Computed values

At the optB88-vdW level, tetragonal MoGeSi(100) in I4mm, no. 107 (8.2 Å thin film) shows a density of states within about 0.2 eV of the Fermi energy of 0.660 states/eV per atom.

At the PBEsol level, a neutral vacancy on the Cs sublattice in rock-salt caesium chloride (Cs-rich limit, 32-atom supercell) shows an E_form of 5.21 eV.

At the SevenNet-0 (machine-learned potential) level, rhombohedral magnesium cadmium tin oxide (MgCdSn2O6) in R3, no. 146 shows an E_form of -1.77 eV atom⁻¹.

At the HSE06@PBE level, a 2D sheet of rhombohedral hafnium tin sulfide (HfSn2S6) in R-3, no. 148 (2-layer) shows a conduction band minimum below the vacuum level of 5.52 eV.

According to r2SCAN, a neutral vacancy on the Fe sublattice in chromite (FeCr2O4) (supercell size: 28 atoms) has a total spin magnetic moment of the cell of 10 Bohr magnetons and a largest local magnetic moment (spin contribution) of 3.874 Bohr magnetons.

According to PET-OMAD-S (machine-learned potential), Se substituting for P in Al4PAs2Sb in P-42m (1 in 4) has a substitution energy of -0.28 eV.

At the PBE level, hexagonal tungsten molybdenum antimonide (WMoSb2) in P-6m2, no. 187 shows an elastic stiffness coefficient c13 of 137.4 GPa, an elastic stiffness coefficient c33 of 279.4 GPa, an elastic stiffness coefficient c44 of 126.8 GPa, an isotropic Poisson ratio (VRH) of 0.286, a polycrystalline longitudinal elastic wave velocity v_l of 4.737 km s⁻¹ and a transverse wave speed c_T in a polycrystalline solid of 2.592 km s⁻¹.

According to RPBE, tetragonal HfZrSiGeO8 in I-4m2, no. 119 (remark: doubtful: it includes the strain energy of another functional's geometry) has a ΔH_mix relative to HfZrSi2O8 (I-4m2) and HfZrGe2O8 (I-4m2) of 8.077 meV per atom.

At the TPSS level, an In-for-Zn substitution in cubic Be-Pd-Zn compound Be4PdZn in F-43m, no. 216 (1-in-4 replacement) shows a density of states within about 0.4 eV of the Fermi energy of 0.155 states/eV per atom.

At the PBE level, a (110) slab of tetragonal magnesium hafnium nitride (MgHfN2) in I-42d, no. 122 (3.4 Å thin film) shows a mean nearest-neighbour distance of 1.961 Å, a geometric slab thickness excluding atomic radii of 1.866 Å and a minimum atomic pair distance r_min of 1.927 Å.

At the r2SCAN level, neutral H in an interstitial position in orthorhombic Ca3GeO in Imma, no. 74 (supercell size: 30 atoms) shows a largest host-atom relaxation distance of 0.157 Å.

At the r2SCAN level, P substituting for S in Mg2SSe in C2/m (under -2.4% of biaxial strain in the (11-20) plane ({110} on the underlying cubic axes), 1 in 9) shows a theoretical width of the largest electronic gap close to E_F of 1.905 eV and a theoretical E_LUMO − E_HOMO of 0.337 eV.

According to PBEsol, the (11-20) surface of TiNiSi4 in R-3m (3.6 Å film) has a mean nearest-neighbour distance of 2.298 Å, a geometric slab thickness excluding atomic radii of 2.097 Å and a minimum atomic pair distance r_min of 2.235 Å.

According to LDA, monoclinic As2Sb2Se3Te3 in Cm, no. 8 has a volume of 26.7 Å^3/atom.

As measured, AuSn4 (Ccce) has a = 6.547, b = 11.757, c = 6.496 Å (X-ray diffraction, on the paper's own axes). As measured, AuSn4 (η, PtSn4 type, Aea2) has a density of 9.2 g/cm³. According to PBEsol, η-AuSn4 in Ccce, no. 68 has a lattice parameter a of 6.489 Å, a b-axis lattice constant of 11.77 Å, a unit cell dimension c of 6.520 Å, a mass density of 8.960 g/cm3, a mean nearest-neighbour distance of 2.861 Å and a minimum atomic pair distance r_min of 2.861 Å.

At the LDA level, trigonal Al2NP(11-20) in P3m1, no. 156 (3.5 Å thin film) shows a conduction band minimum below the vacuum level of 3.24 eV.

At the LAK level, the (10-11) surface of BaCd2P2 in P-3m1 (6.9 Å film) (remark: doubtful: it includes the strain energy of another functional's geometry) shows a surface energy per unit area of 0.41 J/m².

At the r2SCAN level, orthorhombic Cs2PbCdBr3Cl3 in Pmmm, no. 47 shows an average distance from Cl to its 2 nearest neighbors of 2.742 Å.

At the PW91 level, monoclinic Zr4As5P3 in Pm, no. 6 shows a density of states within about 0.4 eV of the Fermi energy of 0.179 states/eV per atom.

At the PBEsol level, orthorhombic Ag-Cu-Al compound AgCuAl(010) in Imm2, no. 44 (6.3 Å thin film) shows a density of states within about 0.2 eV of the Fermi energy of 0.296 states/eV per atom.

At the PBE level, trigonal Nb2CN(11-20) in P3m1, no. 156 (8.1 Å thin film) (remark: doubtful: it includes the strain energy of another functional's geometry) shows a surface energy per unit area of 1.45 J/m².

According to rev-vdW-DF2, a 2D sheet of monoclinic WSSe in Cm, no. 8 (1L) has an ionisation energy of 5.56 eV.

According to LDA, trigonal Cd3Hg3Be5ZnS12 in P31m, no. 157 (remark: doubtful: it includes the strain energy of another functional's geometry) has a ΔH_mix relative to CdHgZn2S4 (P3m1) and CdHgBe2S4 (P3m1) of -1.461 meV per atom.

According to PBE+D3(BJ), a 2D sheet of monoclinic BiSbSeTe2 in P2_1/m, no. 11 (3-layer) has a conduction band minimum below the vacuum level of 4.51 eV.